Computed values

## K₂S (Fm-3m)
HSEsol results
calculated least direct gap: 3.52 eV

## PrScO₃ (Pnma)
DFT-PBEsol results
remark: 4f levels left out
calculated least direct gap: 4.33 eV
expt.: band gap = 4.74 eV

## CaZn₂N₂ (P-3m1), on the r2SCAN structure
DD-r²SCANH with spin-orbit coupling results
calculated least direct gap: 2.08 eV
expt.: band gap = 1.9 eV (crystalline CaZn2N2, powder, 300 K, optical absorption)

## inverse spinel MgIn₂S₄ (Imma)
DFT-r2SCAN results
calculated least direct gap: 1.52 eV

## TlCr5Se8 (C2/m)
HSE06+D3 results
remark: D3 may have made this false
calculated least direct gap: 1.11 eV

## Pb4V2O4(Se2O5)(SeO3)4 (Fdd2), on the r2SCAN structure
LAK results
calculated least direct gap: 2.64 eV

## rock-salt KI, on the r2SCAN+rVV10 structure
TASK results
calculated least direct gap: 7.15 eV
expt.: band gap = 6.2 eV (B1 (NaCl-type))

## ZnS2 (Pa-3)
DFT (LDA) results
calculated least direct gap: 1.33 eV

## BaCuTeF (P4/nmm), on the r2SCAN structure
r²SCAN0 results
calculated least direct gap: 2.83 eV
expt.: band gap = 2.3 eV (P4/nmm, 298 K, bulk)

## α-KHF₂ (I4/mcm)
DFT-HSE06 results
calculated least direct gap: 9.20 eV

## zinc-blende GaP
DFT-HSE06 results
calculated least direct gap: 2.72 eV
expt.: smallest direct gap = 2.76 eV (E0 transition)

## ordered Ba₀.₅Sr₀.₅TiO₃ (Fm-3m), on the r2SCAN structure
HISS results
calculated least direct gap: 3.98 eV
expt.: Ba0.5Sr0.5TiO3 (alloy, Pm-3m): smallest direct gap = 3.96 eV (film, optical transmittance)

## tetragonal BaC₂
r²SCAN+rVV10 results
calculated least direct gap: 2.54 eV

## Ba(IO₃)₂·H₂O (C2/c)
r²SCANh results
calculated least direct gap: 5.17 eV

## KSi₂P₃ (C2/c), on the r2SCAN structure
CAM-B3LYP results
calculated least direct gap: 4.56 eV

## Th₂Se₅ (Pbcn)
BEEF-vdW results
calculated least direct gap: 0.72 eV